{"compound": "SrSnO2", "space_group": "Pmmn", "method": "evGW0", "theoretical energy gap [eV]": 2.55}
{"compound": "CsGaS2-mC16", "space_group": "C2/c", "method": "HSE06", "theoretical energy gap [eV]": 4.30}
{"compound": "zircon-type VScO4", "experimental value": "optical gap 3.49 eV (77 K, lowest band of the luminescence excitation spectrum)", "method": "HSE06", "theoretical energy gap [eV]": 4.25}
{"compound": "Nd2S3", "space_group": "Pnma", "experimental value": "Nd2S3 (phase not stated): band gap 2.7 eV", "method": "HSE06", "remark": "4f levels left out", "theoretical energy gap [eV]": 1.32}